Computed values

HSE run on Ga2BAs3O12 [C2] finished: enthalpy of formation = -1.6 eV atom⁻¹
rev-vdW-DF2 run on HgTaS2 [Aem2] finished: enthalpy of formation = -0.9 eV atom⁻¹
r²SCAN run on Y2TeF4 [R-3m] finished: enthalpy of formation = -3.8 eV atom⁻¹
r²SCAN run on KIO3 (potassium iodate) [I-42m] finished: enthalpy of formation = -1.0 eV atom⁻¹ [observed: KIO3 (P1): formation enthalpy -501.4 kJ/mol (298 K)]
r²SCAN run on KSmCu2As2 [P6_3/mmc] finished: enthalpy of formation = -0.8 eV atom⁻¹
r²SCAN run on KAuF2 [R-3m] finished: enthalpy of formation = -1.9 eV atom⁻¹
r²SCAN run on LiFeAlSi [F-43m], no spin finished: enthalpy of formation = -0.1 eV atom⁻¹
r²SCAN run on Rb3Co2H9 [C2/m] finished: enthalpy of formation = -0.1 eV atom⁻¹
r²SCAN+rVV10 run on Ba2Zn2I [R-3m] finished: enthalpy of formation = -0.8 eV atom⁻¹
r²SCAN run on Th2GeO2 [I4/mmm] finished: enthalpy of formation = -2.8 eV atom⁻¹
r²SCAN+rVV10 run on Li2CaGe2 [R-3m] finished: enthalpy of formation = -0.5 eV atom⁻¹
r²SCAN run on CsBF4 [I41/amd] finished: enthalpy of formation = -3.3 eV atom⁻¹ [observed: CsBF4 (Pnma): formation enthalpy -1888 kJ/mol (298.15 K, National Bureau of Standards critical evaluation of thermochemical measurements)]
r²SCAN+rVV10 run on SiPCl [P3m1] finished: enthalpy of formation = -0.7 eV atom⁻¹
vdW-DF-cx run on SiSe (silicon monoselenide) [Pnma] finished: enthalpy of formation = -0.2 eV atom⁻¹
r²SCAN+rVV10 run on SbAsO3 [P2_1/c] finished: enthalpy of formation = -1.3 eV atom⁻¹
r²SCAN+rVV10 run on Rb3BiO4 [Pmn2_1] finished: enthalpy of formation = -1.4 eV atom⁻¹
r²SCAN+rVV10 run on SbSeI (antimony selenoiodide) [Pnma] finished: enthalpy of formation = -0.4 eV atom⁻¹ [observed: formation enthalpy -77.31 kJ/mol (powder, 298 K, electromotive force)]
GGA-PBEsol run on TcRh2 [Cmcm] finished: enthalpy of formation = -0.2 eV atom⁻¹
r²SCAN run on HfN (hafnium mononitride) [P6_3/mmc] finished: enthalpy of formation = -1.5 eV atom⁻¹ [observed: HfN (Fm-3m): formation enthalpy -368.84 kJ/mol (298 K)]
r²SCAN run on LiLuTl2 [P4/mmm] finished: enthalpy of formation = -0.3 eV atom⁻¹
r²SCAN run on LiGaF4 [P21/c] finished: enthalpy of formation = -3.0 eV atom⁻¹
r²SCAN run on CsLuInF7 [P4mm] finished: enthalpy of formation = -3.5 eV atom⁻¹
r²SCAN run on KPtAg [Imma] finished: enthalpy of formation = -0.2 eV atom⁻¹
r²SCAN run on Ba8Ti3SiS16 [Pm] finished: enthalpy of formation = -2.1 eV atom⁻¹